Calculated properties

K₂Ce(PO₄)₂ in No. 141 by r2SCAN0 => mean atomic volume 15.7 Å³/atom; vs expt.: volume 15.86 Å³/atom (diffraction)
MnSn₂ in No. 140 by r2SCAN+rVV10 => E_form -0.04 eV atom⁻¹; vs expt.: formation enthalpy -27.4 kJ/mol (tetragonal, 298 K)
BaMn₂Sb₂ in No. 139 by r2SCAN0 => mean atomic volume 29.3 Å³/atom
pyrite-type OsS₂ by HSE06, corrected for spin-orbit coupling => calculated band gap 0.98 eV; vs expt.: optical gap 2.0 eV (pyrite, polycrystal)